DFT results

Calculations on orthorhombic As1 Cl2 Cu3 P2 [Fmm2] (at 3 GPa) with rSCAN yield a density of states within about 0.2 eV of the Fermi level of 0.345 states/eV per atom.
With r2SCAN, we obtain for cubic ordered Ba0.5Sr0.5HfO3 [Fm-3m] a volume of 14 Å³/atom.
With r2SCAN, we obtain for monoclinic In2Ge2O7 (+3% biaxial strain in the (001) plane) a calculated smallest direct gap of 2.408 eV. As measured, unstrained In2Ge2O7 (C2/m) has a band gap of 4.43 eV.
Calculations on trigonal ordered CuIn0.5Al0.5S2 [P-3m1] with PBE yield a volume of 21 Å³/atom.
With rev-vdW-DF2, we obtain for SnO [Pmn21] a lowest optical phonon at the zone centre (negative if imaginary) of 95.85 cm⁻¹.
With r2SCAN+rVV10, we obtain for monoclinic ordered Sn0.625Ge0.375O [Cm] a hole mass (harmonic mean over directions) of 1.786 m_e.
With PBE+U, we obtain for rhombohedral C6 Co2 Eu5 [R-3m] a lattice constant a of 5.509 Å and a lattice constant c of 26.07 Å.
Calculations on Cd3Pr [R-3m] (-1% biaxial strain in the (0001) plane) with LDA yield a largest spin moment on one atom of 2.205 μB.
With PET-OMAD-S (machine-learned potential), we obtain for SbAlPAs [R3m] a volume of 27 Å³/atom.
Calculations on monoclinic Nb2 O8 Ti1 V1 [Cm] with PBEsol yield a shortest distance from V to its first shell of neighbours of 1.852 Å and a longest distance from V to its first shell of neighbours of 2.187 Å.
Calculations on BaVO2S [Pmm2] (+0.75% uniaxial strain along [010]) with r2SCAN yield a net magnetic moment of 0.2 μB/atom.
With PET-OMat-S+D3(BJ) (machine-learned potential), we obtain for trigonal Al1 Ga1 In1 Sb3 [P3m1] (-1.2% biaxial strain in the (0001) plane) a volume of 30 Å³/atom.
With PBE+D3, we obtain for trigonal ordered Mg0.5Zn0.5Te [P3m1] a volume of 31 Å³/atom.
With PBEsol, we obtain for CsCl-type MnPd (+1% biaxial strain in the (001) plane) a density of 9.542 g/cm³, a mean distance to the nearest neighbour of 2.633 Å, a shortest distance from Mn to its first shell of neighbours of 2.633 Å, a longest distance from Mn to its first shell of neighbours of 2.633 Å and a strain normal to the (001) plane of -2.977 %.
Calculations on marcasite-type RuAs2 [Pnnm] (+0.8% biaxial strain in the (001) plane) with PBEsol yield a lattice constant a of 5.475 Å, a lattice constant b of 6.220 Å, a lattice constant c of 2.954 Å, a density of 8.283 g/cm³, a mean distance to the nearest neighbour of 2.452 Å and a shortest distance from As to its first shell of neighbours of 2.452 Å. Experiment gives RuAs2 (Pnnm) a = 5.428, b = 6.183, c = 2.969 Å (diffraction, on the paper's own axes). Experiment gives unstrained RuAs2 (loellingite, Pnnm) a density of 8.364 g/cm³ (298 K).
Calculations on orthorhombic O6 Sn1 Sr2 Ti1 [Pmm2] (at 2.5 GPa) with PBEsol yield a volume of 12 Å³/atom.